Computed values

At the r2SCAN+rVV10 level, MoGaCd₇Ag₁₆Si₇Te₈Se₂₄ (Cm, No. 8) shows a V/N of 26.3 Å3/atom.
As measured, CrCs2O4 (Pnma) has a formation enthalpy of -341.57 kcal/mol (298 K). According to r2SCAN+U, CrCs₂O₄ (C2/m, No. 12) has a formation energy of -2.08 eV per atom.
According to HSE06, Mg3ZnTe4 (I-42m) has a magnetization M of 0.00 μ_B/atom.
According to r2SCAN+rVV10, Zr₄Sb₃ (I4̄3d, No. 220) has a bulk modulus B of 115 GPa.
Measurements on AlGaO3 (alloy, R-3c) find a band gap of 6.45 eV (film, XPS energy-loss onset). At the HSE06 level, AlGaO₃ (R3̄, No. 148) shows a calculated minimum direct band gap of 6.22 eV, a calculated band gap including spin-orbit coupling of 6.08 eV, a D_calc of 5.32 g/cm3 and an E_compound − E_competing phases of 19 meV atom⁻¹.
According to r²SCAN, Cs2Ba4CuZn4Ge4Si25 (I-4) has a mean formation energy of a set of vacancies of 1.98 eV.
According to PBE0, CeCa₁₆Si₇O₃₂ (Pm, No. 6) has a formation energy of -3.15 eV per atom.
At the r²SCAN level, ThYSi₂(021) (Cmcm, No. 63) (remark: on (021), next to Th, at a higher saddle than the lowest, with the bond at 1.27 Å) shows an ETS(N₂ dissociation, r²SCAN) of -0.54 eV.